Computed values

titania-II(100) surface (Pbcn, orthorhombic), t_film = 4.5 Å; GGA-PBE; theoretical minimum direct band gap 3.105 eV [observed: bulk TiO2 (anatase, I41/amd): smallest direct gap = 3.98 eV (experiment quoted from earlier work)]
diamond cubic elemental silicon(110) surface, 5.8 Å slab, dangling bonds saturated with H; GGA-PBEsol; electron affinity (EA) 3.45 eV
Na2O (Fm-3m), (111) surface, 9.6 Å film; GGA-PBE; electron affinity (EA) 1.03 eV
NbSiC2 (P3m1, trigonal), P atom occupying a C lattice site (P_C) (next to 3 Si), substitution level 1/16; r2SCAN meta-GGA; ΔE_sub -0.23 eV
TaNb3O8 (Cmmm), (100) surface, 10.4 Å film; GGA-PBEsol; theoretical band-gap energy 0.00 eV
In12TeSe10S, sheet; PBE0@PBE; theoretical band-gap energy 3.14 eV
Ni2GeSi (Pmn21), (100) surface, 10.2 Å film; GGA-PBE; average distance from each atom to its closest neighbor 2.301 Å; extent of the slab's atomic coordinates along the surface normal 8.634 Å; min. internuclear distance 2.241 Å
LaRhSi3(100) surface (I4mm, tetragonal), t_film = 10.6 Å; GGA-PBE; D(E) averaged from about 0.2 eV below to about 0.2 eV above E_F 0.354 states/eV per atom
ordered ZnS0.6Se0.4 (R3m, rhombohedral); DFT-LDA (remark: doubtful: it includes the strain energy of another functional's geometry); E_form -0.74 eV per atom
strontium nitride iodide(11-20) surface (R-3m, rhombohedral), t_film = 7.9 Å; PBEsol+D3(BJ); ionization potential (IP) 2.47 eV
Ti4Ni4Ge2PtSi (Pm); GGA-PBEsol; atomic volume 13.7 Å^3/atom
ordered In0.75Ga0.25Se0.75S0.25 (P3m1, trigonal), neutral Se vacancy (V_Se) (site 2 of 3), supercell size: 32 atoms, reference: pure elements; PBE+D3(BJ) (remark: doubtful); formation energy E_f 2.04 eV
HfTiTeSe3, sheet; DFT-LDA (remark: doubtful); D(E) averaged from about 0.4 eV below to about 0.4 eV above E_F 0.297 states/eV per atom
HfNBr (Pmmn), neutral N-on-Br antisite, 24-atom cell, from the pure elements; DFT-LDA (remark: doubtful: it includes the strain energy of another functional's geometry); formation energy E_f 5.59 eV
RuRhAgAl(110) surface (F-43m, cubic), t_film = 8.7 Å; GGA-PBE; E_vac − E_F 4.65 eV
B31 rhodium monogermanide; vdW-DF-cx (remark: doubtful: it includes the strain energy of another functional's geometry); E_form -0.55 eV per atom [observed: formation enthalpy = -113.8 kJ/mol (direct synthesis calorimetry)]
Al2NP(11-20) surface (P3m1, trigonal), t_film = 3.5 Å; HSE06 hybrid DFT; electron affinity (EA) 2.71 eV
Nb4TiN5(110) surface (I4/mmm, tetragonal), t_film = 8.8 Å; GGA-PBE; average distance from each atom to its closest neighbor 2.138 Å; extent of the slab's atomic coordinates along the surface normal 6.981 Å; min. internuclear distance 2.009 Å
rutile vanadium(IV) oxide(001) surface (P42/mnm, tetragonal), t_film = 4.3 Å; GGA-PBE; E_vac − E_F 4.93 eV [observed: VO2 (P21/c): work function = 4.81 eV]
ordered Hf0.5Ti0.5O2(010) surface (P21/m, monoclinic), t_film = 3.8 Å; PBEsol+U; theoretical minimum direct band gap 4.387 eV
ordered LiGa0.5Al0.5O2 (C2221, orthorhombic); GGA-PBEsol; cell length a 7.374 Å; b-axis lattice constant 7.439 Å; length of lattice vector c 6.314 Å
ordered W0.25Mo0.75S2 (Cm, monoclinic), atomically thin sheet, thickness of 2 layers; r2SCAN+rVV10; directional harmonic mean hole mass ⟨1/m_h*⟩⁻¹ 1.036 m₀
NiMoP2 (P63/mmc, hexagonal), neutral Ni interstitial (Ni_i), supercell size: 32 atoms; r2SCAN meta-GGA; D(E) averaged from about 0.4 eV below to about 0.4 eV above E_F 0.304 states/eV per atom
ordered Mg0.5Zn0.5GeO3 (R3, rhombohedral), N atom occupying an O lattice site (N_O) (3-fold site), substitution level 1/24; r2SCAN meta-GGA; total spin magnetic moment of the cell 1 μB; maximum local spin moment 0.603 μB